We ran HSE06 on Ga4Se3S in P6_3mc and found that its computed band gap Eg is 1.98 eV.
When MgBe2As2 in P-3m1 is calculated with HSE06, the computed band gap Eg is 0.96 eV.
We ran r2SCAN on Sc5Se4S in R-3m and found that its computed band gap Eg is 0.00 eV.
When NH4SnI3 in Pnma is calculated with HSE06, the computed band gap Eg is 2.57 eV.
We ran HSE06 on VS3 in P2_1/m and found that its computed band gap Eg is 1.54 eV.
When AlSiS in R-3m is calculated with HSE06, the computed band gap Eg is 1.49 eV.
When YTi4N6 in Cmcm is calculated with r2SCAN, the computed band gap Eg is 0.00 eV.
When Y4Ti3SnO14 in R-3m is calculated with an optimally tuned hybrid with spin-orbit coupling, the computed band gap Eg is 5.16 eV.
We ran HSE06 on spinel CdGa2O4 and found that its computed band gap Eg is 3.38 eV. As measured, it has a band gap of 3.5 eV (powder, diffuse reflectance).
When MgHg2S3 in Imm2 is calculated with HSE06, the computed band gap Eg is 1.54 eV.
When Ni8Zn8CSb8 in Imm2 (no spin) is calculated with r2SCAN, the computed band gap Eg is 0.00 eV.
When θ-Al2O3 in C2/m is calculated with DD-RSH-CAM, the computed band gap Eg is 8.72 eV. In experiments on Al2O3 (C2/m), the band gap is 7.4 eV (θ).
When Ru2Pt3 in I4/mmm is calculated with r2SCAN, the computed band gap Eg is 0.00 eV.
When GeSiS4 in I-4 is calculated with an optimally tuned hybrid with spin-orbit coupling, the computed band gap Eg is 4.06 eV.
We ran HSE06 on Al4CO4 in Cmc2_1 and found that its computed band gap Eg is 5.19 eV.
We ran r2SCAN on Cu2CdSnTe2Se2 in Fmm2 and found that its computed band gap Eg is 0.00 eV.
We ran HSE06 on KNH2 in P2_1/m and found that its computed band gap Eg is 3.68 eV.
We ran HSE06 on YInO3 in Pnma and found that its computed band gap Eg is 4.30 eV. As measured, YInO3 (P63cm) has a band gap of 3.8 eV (powder, diffuse reflectance edge).
We ran DD-r2SCANH with spin-orbit coupling on monazite LaPO4 and found that its computed band gap Eg is 9.21 eV. Measurements on it find a band gap of 8.7 eV.
We ran HSE06 on CdSb4Te7 in P-3m1 and found that its computed band gap Eg is 0.31 eV.
When Ag2CdSiTe2Se2 in C2 is calculated with HSE06+D3, the computed band gap Eg is 1.44 eV.
We ran DD-r2SCANH with spin-orbit coupling on Cu12NbO4(PO4)3 in P3m1 and found that its computed band gap Eg is 1.97 eV.
We ran r2SCAN on CaLaMgTaO6 in Pc and found that its computed band gap Eg is 4.72 eV.
We ran DD-r2SCANH with spin-orbit coupling on Mg8Zn3GeTe12 in P1 and found that its computed band gap Eg is 2.37 eV.